Benchmark for Ba3Ga2(HPO3)6 (R-3)

Volume. Calculations give 12.97 Å³/atom with r²SCAN. Experiment gives 12.91 Å³/atom (293 K, diffraction).